rev-vdW-DF2 predicts that a sheet of SnSb2Te4 (space group R-3m) (2 layers) has a calculated smallest direct gap of 0.358 eV. DFT-PBEsol predicts that a neutral selenium-on-tellurium antisite (next to 3 Cd and 1 Zn) in Cd5ZnSe3Te3 (space group Cm, #8) (36-atom supercell, referenced to the pure elements) has a defect formation energy of -0.4 eV. In experiments on bulk GeSe2 (P21/c), the band gap is 2.74 eV (at an unstated temperature). HSE06@PBE gives the (110) face of GeSe2 (space group I-42d, #122) (film 8.6 angstroms in thickness) a calculated band gap of 2.4 eV. r2SCAN+D3(BJ) predicts that PdPtSTe (space group R3m) has a density of states within about 0.2 eV of the Fermi level of 0.528 states/eV per atom and a mean Fermi velocity of 6.439 10⁵ m/s. DFT-PBEsol gives a silicon atom occupying a phosphorus lattice site in Cs2TiPS (space group P2/m, #10) (sublattice concentration 1/5) a density of states within about 0.4 eV of the Fermi level of 0.658 states/eV per atom, a spin polarisation near the Fermi level of 46.60 %, a net spin moment of the cell of 5.968 μB and a largest spin moment on one atom of 0.902 μB. As measured, WS2 (R3m) has an electron affinity of 3.62 eV (film, 1 layer, inverse photoemission with UPS). DFT-HSE06 predicts that an ultrathin sheet of 2H-WS2 (2 monolayers) has an electron affinity of 3.7 eV. DFT-PBE predicts that a sodium atom occupying a hafnium lattice site in HfZrCN (space group R3m, #160) (sublattice concentration 1/7) has a lattice constant a of 3.281 Å, a lattice constant c of 16.05 Å, a mean distance from the doped site to its 6 nearest neighbours of 2.421 Å and a change in volume per atom of 0.557 %. DFT-r2SCAN predicts that the (0001) face of ReRu3 (space group P6_3/mmc, #194) (film 6.5 angstroms in thickness) has a density of states within about 0.2 eV of the Fermi level of 0.696 states/eV per atom. DFT-PBEsol gives the (0001) face of Fe3Sn (space group P6_3/mmc, #194) (film 8.5 angstroms in thickness) a surface energy of 1.7 J/m². In experiments on ScN (Fm-3m), the band gap is 0.9 eV. mBJ gives rock salt ScN a calculated widest gap near the Fermi level of 0.964 eV and a calculated gap between filled and empty levels of 0.964 eV. DFT-PBEsol predicts that a neutral vacant silicon site (site 3 of 5) in Ge7Si5 (space group R3, #146) (24-site supercell, μ_Ge at the Ge-rich limit) has a defect formation energy of 2.6 eV. MS2 predicts that BaSe2 (space group C2/c, #15) (remark: doubtful: it includes the strain energy of another functional's geometry) has an energy of formation of -1.5 eV per atom. DFT (LDA) predicts that the (11-20) face of SnGeSi4 (space group P3m1, #156) (H-terminated 4.0 Å slab) has an ionization potential of 5.2 eV. revPBE+D3(BJ) predicts that an ultrathin sheet of Sb2Te3 (space group Pnma, #62) (1-layer slab) has a cleavage energy of 0.8 J/m². DFT-PBE gives the (100) surface of LiAgF2 (space group Pmn21) (4.7 Å film) an ionization potential of 5.9 eV. DFT-PBEsol gives ordered CsMg0.5Zn0.5F3 (space group Fm-3m, #225) a mean electron mass of 0.48 electron masses. DFT (LDA) gives the (100) surface of Ti2SiGe (space group C2/m) (4.3 Å film) a surface energy of 1.2 J/m². Experimentally, bulk Cs2O (R-3m) has a band gap of 2.0 eV (approximate). DFT-r2SCAN predicts that the (11-20) surface of Cs2O (space group R-3m) (6.4 Å film) has a calculated band gap of 0.9 eV. optB86b-vdW gives the (010) surface of HgP4 (space group P21/c) (15.6 Å film) an electron affinity of 4.6 eV. DFT (LDA) predicts that the (11-20) face of CoCuAl3 (space group P3m1, #156) (film 4.0 angstroms in thickness) (remark: doubtful: it includes the strain energy of another functional's geometry) has a surface energy of 1.8 J/m². DFT (LDA) predicts that a sheet of NbWS2Se2 (space group Cm) (1 layer) (remark: doubtful: it includes the strain energy of another functional's geometry) has an energy of formation of -0.9 eV per atom. DFT-r2SCAN gives BaMgSi (space group P4/nmm, #129) a calculated band gap of 0.0 eV. DFT-PBEsol predicts that Cd substituting for Pd in Pd2Si (space group I4/mmm) (under +1.5% of biaxial strain in the (001) plane, 1 in 16) has a lattice constant a of 4.062 Å, a lattice constant c of 5.595 Å, a mean distance from the doped site to its 10 nearest neighbours of 2.736 Å and a change in volume per atom of 1.079 %. DFT-PBEsol gives InAlO3 (space group R3c, #161) (remark: without LO-TO splitting) a top optical phonon of 676 cm⁻¹.